Calculated properties

Be (P42/mnm) was studied in PET-OMAD-S (machine-learned potential), where its V/N equals 8 Å³/atom. When Be (P63/mmc) is measured, the volume is 8.11 Å³/atom (diffraction). Within EAM (force field), Ti2W2Cu (Cm) (remark: doubtful: it relaxed to a cell whose proportions differ from the given one's by over 8%) is found to have a V/N of 16 Å³/atom. Within SevenNet-l3i5+D3(BJ) (machine-learned potential), K4SrSe2F2 (P4/mmm) is found to have a V/N of 38 Å³/atom. Within BLYP, YPtBi (F-43m) is found to have a V/N of 27 Å³/atom. Within PET-OMat-S (machine-learned potential), epsilon-iron is found to have a V/N of 10 Å³/atom. As measured, Fe (Im-3m) has a volume of 11.78 Å³/atom (298 K, diffraction). Within PET-OMat-S (machine-learned potential), In2AlAs3 (I-4m2) is found to have a V/N of 27 Å³/atom. GeBiSbS4 (I-4m2) was studied in vdW-DF-C09, where its V/N equals 24 Å³/atom. Within MACE-MPA-0 (machine-learned potential), Zr3SiGe2O12 (P2) is found to have a V/N of 20 Å³/atom. Within LDA, InScZnO4 (R3m) (at 12 GPa) is found to have a V/N of 11 Å³/atom. Within PET-OMAD-S (machine-learned potential), Ga6P5As (C222) is found to have a V/N of 21 Å³/atom. Cd2HgF6 (P-3m1) was studied in WC, where its V/N equals 13 Å³/atom. Within r2SCAN, HgMgSe2 (P63mc) is found to have a V/N of 28 Å³/atom. Ga2NP (P3m1) was studied in PBE, where its V/N equals 16 Å³/atom. greenockite (cadmium sulfide) (at p = 4 GPa) was studied in r2SCAN, where its V/N equals 24 Å³/atom. In the lab, CdS (P63mc) at ambient pressure shows a volume of 25.12 Å³/atom (diffraction). GeSi6 (R3m) ((0001)-plane biaxial strain: -1%) was studied in Tersoff (force field), where its V/N equals 20 Å³/atom. Within MACE-MPA-0 (machine-learned potential), Zr6SiGeO16 (C2) is found to have a V/N of 11 Å³/atom.